rev-vdW-DF2 run on BaAl₂Ga₂ in I4/mmm finished: density of states N(E) averaged over approximately EF ± 0.2 eV = 0.256 states/eV per atom
MACE-MPA-0 (machine-learned potential) run on Zr2NbRh in P4/mmm (remark: doubtful: the cell is unstable against strain in DFT) finished: bulk modulus B0 = 139 GPa
MACE-MPA-0 (machine-learned potential) run on In₃BN₄ in P-43m finished: V/N = 12.6 A^3/atom
MACE-MPA-0+D3(BJ) (machine-learned potential) run on Sc₂ZnSnN₄ in Pm finished: lowest optical-branch frequency at the BZ center (negative for an imaginary mode) = 87.53 cm⁻¹
r²SCAN+SOC run on ordered Pd₂Si₀.₅Ge₀.₅ in Imma finished: V/N = 15.0 A^3/atom
rVV10 run on Y₂CuAl₃ in Cm finished: density of states N(E) averaged over approximately EF ± 0.2 eV = 0.668 states/eV per atom
HSE06+BSE run on magnesium chromate in Cmcm finished: binding energy of the lowest zero-momentum exciton = 2.165 eV, photon energy of the first optically allowed exciton resonance = 2.121 eV
PET-OMat-S (machine-learned potential) run on ordered Hg₀.₂Zn₀.₈Te in I-4m2, +3.6% [100]/[001] shear strain finished: strain energy Es = 3.333 meV atom⁻¹, shear component of the stress tensor = 0.974 GPa
PBEsol run on CdZnSnSe₄ in I-4, (001) biaxial strain, ε = -1% finished: V/N = 26.1 A^3/atom
PBEsol+D3 run on silicon disulfide in P4₂/nmc finished: calculated VBM–CBM gap = 1.38 eV
HISS run on CaScLi₂Ga₂ in P-3m1, constrained to the CaScCu₂Ga₂ lattice (remark: without LO-TO splitting) finished: highest optical phonon frequency at Γ = 476 cm⁻¹
r2SCAN run on K₂Na₂ZrSe₄ in C2/m finished: formation energy per atom = -1.38 eV per atom
r2SCAN run on L12 CrPt₃, (001) biaxial strain, ε = -1.5% finished: density of states N(E) averaged over approximately EF ± 0.2 eV = 1.216 states/eV per atom, electron spin polarization in an energy window around EF = 50.90 %, highest spin moment of any atom = 3.135 μB, strain energy Es = 6.969 meV atom⁻¹, mean in-plane normal stress in the tension-positive convention = -5.356 GPa [measured: unstrained CrPt3 (Pm-3m): ordered moment = 2.88 μB (for Cr, polarized neutron diffraction)]
LDA run on platinum manganese in Pmma (remark: doubtful: it includes the strain energy of another functional's geometry) finished: formation energy per atom = 0.01 eV per atom
HSE06 run on NaLiS in P4₂/mmc finished: ρ = 1.743 g/cm^3, average nearest-neighbor distance = 2.677 Å, a = 4.373 Å, lattice parameter c = 6.179 Å, average nearest-neighbor distance at the 8-coordinate S site = 2.677 Å
r2SCAN run on YCrF₆ in R-3 finished: lowest optical-branch frequency at the BZ center (negative for an imaginary mode) = -29.48 cm⁻¹
PBEsol run on TaFeIr₂ in I-4m2 (remark: not the ground state; without LO-TO splitting) finished: highest optical phonon frequency at Γ = 199 cm⁻¹
r2SCAN run on BeMg₃S₄ in I-42m finished: calculated VBM–CBM gap = 3.99 eV
HSE06+D3 run on bismuth selenobromide in P6₃mc, (0001) biaxial strain, ε = +1.5% finished: perpendicular strain ε⊥ along the (0001) normal = -1.324 %
MACE-MPA-0 (machine-learned potential) run on CaZrSn₂O₇ in C2 finished: V/N = 15.8 A^3/atom
HLE17 run on KNaAg2Te2 in P-3m1 finished: directionally averaged hole effective mass (harmonic mean) = 0.280 m0
PET-OMat-S+D3(BJ) (machine-learned potential) run on MgCdZn₃Se₅ in R3m finished: VRH shear modulus G = 19.99 GPa, VRH Young's modulus = 53.59 GPa, elastic stiffness c11 = 87.61 GPa, elastic stiffness c12 = 40.55 GPa, elastic stiffness c13 = 36.98 GPa, elastic stiffness c33 = 101.3 GPa
r2SCAN run on MoPtGe in P2₁/m finished: formation energy per atom = -0.18 eV per atom
r2SCAN run on Zr₂GeSiO₈ in I-4 finished: lowest optical-branch frequency at the BZ center (negative for an imaginary mode) = 168.8 cm⁻¹, directionally averaged lattice thermal conductivity κL at 300 K = 11.93 W m-1 K-1, lattice thermal conductivity κ⊥ (normal to c) at 300 K = 13.46 W m-1 K-1, c-axis κ_lat at 300 K = 8.868 W m-1 K-1, isotopically pure lattice thermal conductivity κ_pure at 300 K, averaged over x, y and z = 12.12 W m-1 K-1
PBEsol run on Zr₃Pt₂RhZn₃ in P-62m (remark: without LO-TO splitting) finished: highest optical phonon frequency at Γ = 217 cm⁻¹
PBEsol run on SrLa in P4/nmm, constrained to the CaLa lattice finished: average nearest-neighbor distance = 3.577 Å, average nearest-neighbor distance at the 12-coordinate Sr site = 3.855 Å
PBEsol run on Ga₄NP₂As in Pmm2 (remark: without LO-TO splitting) finished: highest optical phonon frequency at Γ = 452 cm⁻¹
optB86b-vdW run on HfZrCdAg in P4mm finished: formation energy per atom = -0.12 eV per atom
r2SCAN run on Sn₅Se₆ in C2/m finished: formation energy per atom = -0.40 eV per atom
SevenNet-0 (machine-learned potential) run on YRhSi in P4/nmm finished: formation energy per atom = -1.04 eV per atom
r²SCAN+rVV10 run on Sn₂Se₂S in Pm finished: density of states N(E) averaged over approximately EF ± 0.4 eV = 0.359 states/eV per atom, max. Γ phonon freq. (computed cell) = 259.0 cm⁻¹, mixing enthalpy with respect to R-3m Sn₂Se₃ and R-3m Sn₂S₃ = 4.686 meV atom⁻¹
EV93 run on magnesium germanium phosphide in P-4m2, uniaxial [100] strain of -1.5%, laterally clamped finished: calculated minimum direct band gap = 0.717 eV [measured: unstrained MgGeP2 (sphalerite, F-43m): band gap = 2.0 eV]